First-principles data

With strained cells' stresses (r²SCAN), we obtain for tetragonal ordered ZnSn0.5Si0.5As2 (space group I-4) a longitudinal (P-wave) modulus fed into AMSET of 123 GPa.
With DFT-r2SCAN, we obtain for hexagonal Sc2VMoC4 (space group P-6m2) (remark: the magnetic order is undecided) a largest atomic magnetic moment of 0.06 μ_B, a saturation magnetic polarisation J_s of 0.01 T, an abs((N_↑ − N_↓)/(N_↑ + N_↓)) at E_F of 7 % and a lowest energy among non-FM spin configurations, referenced to FM of -1 meV per magnetic atom.
With DFT-r2SCAN, we obtain for CdIn3Sn2 (space group P4/mmm) an rms Fermi velocity of 12.46 10⁵ m/s, a plasma frequency along the a axis of 8.64 eV, a b-axis plasma energy ħω_p of 8.64 eV and an ω_p (E ∥ c) of 7.52 eV.
With r²SCAN+rVV10, we obtain for CaPb4Se5 (space group I4/m) (temperature: 300) a maximum directional lattice thermal conductivity at 300 K from the Boltzmann transport equation with r2SCAN of 1.60 W m⁻¹ K⁻¹, a r2SCAN-BTE orientationally averaged lattice thermal conductivity at 300 K in the isotopically pure limit of 1.49 W m⁻¹ K⁻¹, a Γ_4ph/Γ_total of heat-carrying phonons at 300 K (r2SCAN, BTE) of 10.7 %, a Λ_50 at 300 K (phonon BTE, r2SCAN) of 26.9 nm, a r2SCAN phonon thermal conductivity in the a direction at 300 K from Boltzmann transport theory of 1.43 W m⁻¹ K⁻¹ and a lattice contribution to the thermal conductivity along b at 300 K (Boltzmann transport, r2SCAN meta-GGA) of 1.43 W m⁻¹ K⁻¹.
With DD-r²SCANH, we obtain for rhombohedral Al5BO5 (space group R3) a calculated band gap E_g of 4.88 eV.
With Boltzmann equation in the hybrid HSE06, we obtain for tetragonal CuZnO2 (space group P42/mmc) (temperature: 300) a mean frequency-normalised phonon linewidth at 300 K from HSE06 Boltzmann transport of 1.02 % and a fractional contribution of the wave-like channel to κ_ph at T = 300 K (BTE, HSE06 force constants) of 0.72 %.
Calculations on cubic Ca3PbSe4 (space group Pm-3m) with r²SCAN+rVV10 yield an incompressibility of 54 GPa.
Calculations on tetragonal HfMn3Co4 (space group P4/mmm) with DFT-PBEsol yield a minimum eigenvalue of the electron-phonon resistivity tensor ρ_e-ph at 300 K of 13.18 μΩ·cm, a mean spin polarisation of the phonon-limited current of -52 %, a magnitude of the mean phonon-limited current spin polarization of 52 % and a phonon-limited current spin polarization P, maximized over direction of 58 %.
Calculations on the (121) surface of CaCuO3 (space group Pnma) with DFT-r2SCAN yield an E_surf of 0.96 J m⁻².
With r²SCAN+rVV10, we obtain for monoclinic LiMgGa2AlTe4 (space group P21/c) a cell volume per atom of 29.9 Å3/atom.
With DFT-r2SCAN, we obtain for orthorhombic In2HfO5 (space group Pnma) a cell volume per atom of 12.8 Å3/atom.
Calculations on the (111) surface of NbNi (space group Fd-3m) (no spin) with DFT-r2SCAN yield an E_surf of 2.54 J m⁻².
Calculations on Hg2As3P (space group C2) with DFT-r2SCAN yield a r2SCAN phonon thermal conductivity in the a direction at 300 K from Boltzmann transport theory of 2.29 W m⁻¹ K⁻¹, a lattice contribution to the thermal conductivity along b at 300 K (Boltzmann transport, r2SCAN meta-GGA) of 1.28 W m⁻¹ K⁻¹, a lattice contribution to the c-axis thermal conductivity at 300 K from Boltzmann transport theory at the r2SCAN level of 1.81 W m⁻¹ K⁻¹, a Λ_50 at 300 K (phonon BTE, r2SCAN) of 27.1 nm, a r2SCAN-BTE orientationally averaged lattice thermal conductivity at 300 K in the isotopically pure limit of 1.60 W m⁻¹ K⁻¹ and a Γ_4ph/Γ_total of heat-carrying phonons at 300 K (r2SCAN, BTE) of 16.0 %.
When OsAsS (P21/c) is measured, the optical gap is 1.3 eV (298 K, approximate value, diffuse reflectance). With r²SCAN+rVV10, we obtain for arsenopyrite-type OsAsS a calculated band gap E_g of 1.28 eV.
Calculations on rhombohedral Li2Sn2TeSe2 (space group R-3m) with r²SCANh yield a formation energy of -0.76 eV atom⁻¹.
With DFT-r2SCAN, we obtain for orthorhombic DyGaSn (space group Cmcm) (remark: 4f moments left out) a net spin moment of 0.00 Bohr magnetons per atom.
With r²SCAN+rVV10, we obtain for orthorhombic CdPdO3 (space group Cmcm) a net spin moment of 0.00 Bohr magnetons per atom.
Calculations on monoclinic ordered RbGa0.5Al0.5Sn2 (space group C2) with DFT-HSE06 yield a calculated direct gap E_g^dir of 0.93 eV.
With r²SCAN+rVV10, we obtain for Ba2AgP (space group Fm-3m) a net spin moment of 0.00 Bohr magnetons per atom.
Calculations on orthorhombic La2CuSbS5 (space group Pnma) with r²SCAN+rVV10 yield a lowest optical phonon frequency of -9 cm-1 and a highest zone-centre phonon wavenumber with the longitudinal-optical (LO) correction of 338 cm-1.
With r²SCAN+rVV10, for the best-conducting or the mean polarisation, we obtain for cubic Li8Cu3ZnGe4 (space group P-43m) a lowest plasmon energy (best-conducting or mean polarization) of 2.13 eV.
With DFT-r2SCAN, we obtain for orthorhombic Zn3AlPS3 (space group Amm2) a calculated band gap E_g of 2.50 eV.
In experiments on B2O3 (P3121), the volume is 9.05 Å³/atom (diffraction). Calculations on B2O3 (space group P212121) with HSE06+D3 yield a cell volume per atom of 10.2 Å3/atom.
With r²SCAN+rVV10, we obtain for Ca2PrAs2Br (space group P-3m1) (temperature: 300) a lattice contribution to the c-axis thermal conductivity at 300 K from Boltzmann transport theory at the r2SCAN level of 1.23 W m⁻¹ K⁻¹.
With DFT-r2SCAN, we obtain for the tetragonal Cu2ZnTiS4 (123) surface (space group I-4) (remark: perhaps lowered by a distortion) an E_surf of 0.59 J m⁻².
Calculations on tetragonal CaBi2 (space group I41/amd) with r²SCAN+rVV10 yield a net spin moment of 0.00 Bohr magnetons per atom.
Calculations on LiTi2N3 (space group Immm) with DFT-r2SCAN yield an α_V/3 at 300 K (r2SCAN, full QHA) of 15.1 ppm/K and a percentage of the positive CTE contribution offset by negative-Grüneisen modes at 300 K (r2SCAN) of 0.00 %.
With DFT-r2SCAN, we obtain for monoclinic TlMn4O8 (space group Cm) a formation energy of -1.92 eV atom⁻¹.
When GaSe (hexagonal) is measured, the density is 5.03 g/cm³ (300 K). Calculations on trigonal gallium(II) selenide (space group P-3m1) with vdW-DF-cx yield a theoretical density of 5.04 g/cc and a signed distance to the hull of all other phases (positive above) of 5 meV/atom.
Calculations on tetragonal Tl8SeSBr4 (space group I-4) with a fit to the RPA's screening (on r²SCAN's bands) yield a screening parameter of 1.13 Å⁻¹.
When CaTiO3 (Pnma) is measured, the volume is 11.17 Å³/atom (diffraction). Calculations on rhombohedral calcium titanium oxide (space group R-3) with DFT-r2SCAN yield a cell volume per atom of 12.1 Å3/atom.
Calculations on rhombohedral ordered CdTe0.5S0.5 (space group R3m) with DFT-r2SCAN yield a cell volume per atom of 30.0 Å3/atom.